Computed values

ZrTiWC in P-6m2
functional: PET-OMat-S (machine-learned potential)
remark: without LO-TO splitting
highest zone-center phonon frequency: 613 cm⁻¹

SnSSe, ultrathin sheet, +1.6% biaxial strain in its plane
functional: PBE+rVV10L
remark: without LO-TO splitting
highest zone-center phonon frequency: 313 cm⁻¹

Hg2TeS in P-4m2
functional: PET-OMAD-S (machine-learned potential)
remark: without LO-TO splitting
highest zone-center phonon frequency: 208 cm⁻¹

InGaN2 in P3m1, +1% biaxial strain in the (0001) plane
functional: PBEsol
remark: without LO-TO splitting
highest zone-center phonon frequency: 636 cm⁻¹

ScTaO4 in Pc, at 6 GPa
functional: PBEsol
remark: without LO-TO splitting
highest zone-center phonon frequency: 806 cm⁻¹

HfWN2 in P-6
functional: SevenNet-l3i5 (machine-learned potential)
remark: without LO-TO splitting
highest zone-center phonon frequency: 602 cm⁻¹

PtFe3 in P4/mmm, on the lattice of MnFe3
functional: PBEsol
remark: without LO-TO splitting
highest zone-center phonon frequency: 311 cm⁻¹

antiperovskite Ca3SnO in Pm-3m, +0.75% biaxial strain in the (001) plane
functional: PBE
remark: without LO-TO splitting
highest zone-center phonon frequency: 287 cm⁻¹

Fe5Co4Ni in P4/mmm
functional: EAM (force field)
remark: without LO-TO splitting
highest zone-center phonon frequency: 286 cm⁻¹

LaHg in Pm-3m, on the lattice of LaZn
functional: PBEsol
remark: without LO-TO splitting
highest zone-center phonon frequency: 108 cm⁻¹

AgY in Pm-3m
functional: PBEsol
remark: without LO-TO splitting
highest zone-center phonon frequency: 124 cm⁻¹

ZrHfSi2 in Pmmm
functional: PET-OMAD-S (machine-learned potential)
remark: without LO-TO splitting
highest zone-center phonon frequency: 348 cm⁻¹

CO2 in C2221
functional: PBEsol
remark: without LO-TO splitting
highest zone-center phonon frequency: 1257 cm⁻¹
observed: CO2 (alpha-CO2 (cubic), Pa-3): highest zone-centre phonon = 2344 cm⁻¹ (film, 65 K, infrared transmission spectroscopy)

TiMoC in P3m1
functional: SevenNet-l3i5 (machine-learned potential)
remark: without LO-TO splitting
highest zone-center phonon frequency: 619 cm⁻¹

K2CrAgBr6 in Fm-3m
functional: PET-OMat-S (machine-learned potential)
remark: without LO-TO splitting
highest zone-center phonon frequency: 233 cm⁻¹

Al2CO in P-6m2
functional: r2SCAN
remark: without LO-TO splitting
highest zone-center phonon frequency: 783 cm⁻¹